crystal & space group & system & experimental value & method & remark & result \\
\hline
(116) RuNiLaP2 surface & I-4m2, No. 119 & - & - & r2SCAN meta-GGA & - & γ_surf 1.19 J/m^2 \\
Sn2GaAgP4 & I-4, No. 82 & temperature: 300, grain: 50 & - & r2SCAN meta-GGA & - & r2SCAN Boltzmann-transport lattice thermal conductivity κl along the best-conducting direction at 300 K 14.88 W m-1 K-1; mean κ_lat at 300 K with no phonon–isotope scattering (r2SCAN phonon BTE) 15.05 W m-1 K-1; fractional four-phonon contribution to the inverse lifetime of heat-carrying phonons at 300 K from Boltzmann transport theory at the r2SCAN level 13.0 %; phonon MFP at 50% of cumulative κL at 300 K from the Boltzmann transport equation with r2SCAN 266.8 nm; BTE-calculated LTC along the a axis at 300 K using r2SCAN 14.88 W m-1 K-1; κph(300 K) parallel to b from the Peierls–Boltzmann equation at the r²SCAN level 14.88 W m-1 K-1 \\
Al2CaSi2 & P-3m1, No. 164 & - & volume 21.11 Å³/atom (diffraction) & r2SCAN meta-GGA & - & volume 21.1 Å3/atom \\
Zr2YKTe6 & P-31m, No. 162 & - & - & r2SCAN meta-GGA & - & volume 39.2 Å3/atom \\
SnNaS2 & Fd-3m, No. 227 & - & - & DFT (PBEsol) & - & volume 21.5 Å3/atom \\
Nb2TiCoO8 & C2, No. 5 & - & - & r²SCAN+U & - & E_form -2.78 eV atom⁻¹ \\
Li4CuZnSi2 & P-6m2 & - & - & r²SCAN, for the best-conducting or the mean polarisation & above a zero of ε1 at 1.88 eV that is too damped to count & energy ħω_pl of the lowest plasma resonance (highest-conductivity or mean polarisation) 13.96 eV \\
tetragonal indium(II) telluride & - & - & InTe (Fm-3m): volume 29.22 Å³/atom (diffraction) & r²SCAN+rVV10 & - & volume 32.0 Å3/atom \\
CuK3O2 & Pnnm, No. 58 & - & - & r²SCAN+U & - & net spin moment 0.00 μ_B/atom \\
GaInO3 & R3c, No. 161 & carriers: electrons & - & PBEsol, with HSE06's band energies & - & acoustic phonon contribution to electron resistivity (to the nearest 5%) 15 %; m*_DOS (electrons, HSE06 bands) 0.23 m0 \\
(112) W7Ti surface & P4/mmm, No. 123 & - & - & r2SCAN meta-GGA & - & workfunction 4.81 eV \\
VTaSi & Pnma, No. 62 & - & - & r2SCAN meta-GGA & - & bulk modulus B0 221 GPa \\
Nb5Hf & P-3m1, No. 164 & - & - & r2SCAN meta-GGA & - & logarithmic average phonon frequency ω_log in r2SCAN 11.5 meV; r2SCAN London penetration depth λL in the clean limit 61 nm; clean-limit coherence length (r2SCAN) 7 nm; spread of SC gap Δ(k) over the FS, r2SCAN 17 %; r2SCAN product λ⟨ω²⟩ of EPC constant and mean square phonon frequency 372 meV² \\
Co5CaO10 & C2/c, No. 15 & - & - & r²SCAN+U & - & shear modulus G 46 GPa; Young's modulus (Y) 114 GPa \\
PtCo4 & I4/m, No. 87 & double counting: fixed, bands: r2scan, kelvin: 600 & - & r²SCAN+DMFT at 600 K with a fixed double counting & - & sensitivity of the electrical resistivity to a factor-of-ten decrease in the assumed scattering rate 39 %; electronic contribution to the thermal conductivity of the paramagnetic phase at 600 K (DMFT) 47.1 W m-1 K-1 \\
Mg6P3N & Ia-3 & - & - & r2SCAN meta-GGA & - & shear modulus G 41 GPa; Young's modulus (Y) 102 GPa \\
Sn12AgPd11Mg9Li15 & P3m1, No. 156 & - & - & r²SCAN+rVV10, from the Fermi surface & - & direction-averaged plasma frequency 5.66 eV \\
InNb2Zr2 & P4/nmm, No. 129 & - & - & DFT (PBEsol) & - & shear modulus G 30 GPa; Young's modulus (Y) 84 GPa \\
Al3MgGeN5 & Pmn21, No. 31 & - & - & r2SCAN meta-GGA & without LO-TO splitting & highest Γ-point phonon frequency 885 cm^-1 \\
magnesium fluorotitanate & R-3, No. 148 & - & - & r2SCAN meta-GGA & - & shear modulus G 31 GPa; Young's modulus (Y) 58 GPa \\
(40-1) Al3ScO6 surface & Cm, No. 8 & - & - & r2SCAN meta-GGA & - & γ_surf 1.16 J/m^2 \\
AlGeO3 & C2/m, No. 12 & - & - & G0W0@r²SCAN, with spin-orbit coupling where it matters, averaged at 300 K, over all directions & - & direction-averaged hole mass from G0W0 1.44 m0 \\
TiHf2N3 & I4/mmm, No. 139 & - & - & r2SCAN meta-GGA & - & bulk modulus B0 276 GPa \\
VRbCs2Te4 & Pnma, No. 62 & - & - & r²SCAN+rVV10 & - & volume 43.0 Å3/atom \\